tetragonal HfO2(100), slab thickness = 5.4 Å
functional: DFT-PBE
ionization energy: 4.76 eV

orthorhombic CsPbBr3 (Pnma)
functional: DFT-HSE06
theoretical smallest direct gap: 3.837 eV

AgBiSCl2(100) (Cmcm), slab thickness = 4.0 Å
functional: DFT-PBE
surface energy: 0.13 J/m2

Zn2Al5 (C2/m), (001) surface, 8.3 Å film
functional: DFT-PBE
surface energy: 0.94 J/m2

Ba2Ca5 (C2/m), (100) surface, 13.1 Å film
functional: DFT-PBEsol
density of states within about 0.2 eV of the Fermi level: 1.535 states/eV per atom

Ga4AlP5(100) (Imm2), slab thickness = 3.9 Å
functional: DFT-r2SCAN
ionization energy: 5.93 eV

In2ScGaO6 (R3), neutral indium self-interstitial, 40-atom host supercell, chemical potentials taken from the elemental phases
functional: DFT-r2SCAN
remark: doubtful: it includes the strain energy of another functional's geometry
formation energy: 6.81 eV

CaZn2Sb2 (P-3m1), zinc-site indium, 1/12 substitution
functional: DFT-r2SCAN
substitution energy: 0.76 eV

PtNiGe2 (P21/c), (010) surface, 11.9 Å film
functional: DFT-PBEsol
surface energy: 1.25 J/m2

WMo3S8 (Cm)
functional: r2SCAN+D3(BJ)
theoretical widest gap near the Fermi level: 1.014 eV
theoretical gap between filled and empty levels: 1.014 eV

MgZnO2(11-20) (R3m), slab thickness = 4.9 Å
functional: HSEsol
theoretical band gap: 3.55 eV
lab value: MgZnO2 (alloy, P63mc): band gap 4.5 eV (film)

Sc4InAl2GaN8 (P2/m)
functional: PET-OMAD-S (machine-learned potential)
formation energy: -1.27 eV/atom

GeSiO4(110) (C2221), slab thickness = 15.2 Å
functional: HSE06@PBE
electron affinity: 3.64 eV

MgCdSnGeO6 (R3)
functional: DFT-PBEsol
formation energy: -1.79 eV/atom

InAlSb2(11-20) (P3m1), slab thickness = 8.9 Å
functional: HSE06@PBE
electron affinity: 3.66 eV

Sc2TaNbO8 (P2)
functional: PBEsol0
theoretical band gap: 5.99 eV

tetragonal perovskite BaTiO3, neutral oxygen vacancy defect (next to 2 Ti), calculated in a cell of 30 atoms
functional: rSCAN
remark: doubtful
net spin moment of the cell: 1.966 μB

YTaO4(100) (P21), slab thickness = 10.2 Å
functional: HSE06@PBE
electron affinity: 3.16 eV

PtSeTe (P3m1)
functional: rev-vdW-DF2
volume: 22.6 Å³/atom

TaVN2(100) (Imm2), slab thickness = 7.1 Å
functional: DFT-PBEsol
surface energy: 3.43 J/m2

zinc-blende ScN (F-43m)
functional: DFT-PBE
highest zone-centre vibration of the computed cell: 598.2 cm⁻¹

CdI2-type HfS2, 2D form, layer count 1
functional: optB88-vdW
electron affinity: 5.35 eV

Y4InN5 (Immm), (010) surface, 9.7 Å film
functional: DFT-PBEsol
mean distance to the nearest neighbour: 2.332 Å
distance between the film's outermost nuclei: 7.267 Å
shortest distance between two atoms: 2.303 Å

Pt2Mo-type VNi2(001) (Immm), slab thickness = 3.8 Å
functional: DFT-PBEsol
theoretical band gap: 0.00 eV

SrAg4SbBi (R3m), silver-site mercury (next to 9 Ag, 1 Bi, 3 Sb and 1 Sr), 1/16 substitution
functional: DFT (LDA)
density of states within about 0.4 eV of the Fermi level: 0.208 states/eV per atom

tetragonal MgF2
functional: PBE0
theoretical band gap: 10.15 eV
lab value: band gap 12.4 eV (reflectance)

RuCu2Al6(10-10) (P-3m1), slab thickness = 7.1 Å
functional: DFT-PBE
mean distance to the nearest neighbour: 2.462 Å
distance between the film's outermost nuclei: 5.847 Å
shortest distance between two atoms: 2.423 Å

LiCuS(11-20) (P63/mmc), slab thickness = 9.7 Å
functional: r2SCAN+D3(BJ)
surface energy: 0.89 J/m2

B33 ZrNi(001) (Cmcm), slab thickness = 6.0 Å
functional: DFT-PBE
work function: 3.81 eV

B1 KI, potassium-site silver, 1/16 substitution
functional: HSE06@PBE
theoretical widest gap near the Fermi level: 4.261 eV
theoretical gap between filled and empty levels: 4.261 eV
lab value: undoped KI (rocksalt, Fm-3m): band gap 6.2 eV

TaWS2Se2 (P3m1)
functional: DFT-PBE
density of states within about 0.4 eV of the Fermi level: 0.352 states/eV per atom

InGaS2 (R3m), 2D form, 4 layers thick
functional: PBE+D3(BJ)
remark: doubtful
ionization energy: 6.25 eV